Computed values

wurtzite CdS, (10-10) slab, thickness t = 7.1 Å; r2SCAN meta-GGA; ionization potential 6.19 eV [lab value: CdS (P63mc): ionisation energy 7.26 eV (photoemission)]
TaTe2 (P63/mmc, #194), 2D sheet, 2L; PBE+D3(BJ); work function 4.97 eV